First-principles data

As measured, SnPbO3 (Fd-3m) has a band gap of 2.8 eV (powder, UV-vis diffuse reflectance). At the GW (G₀W₀@PBE) level, SnPbO₃ (Amm2) shows a calculated smallest direct gap of 2.891 eV.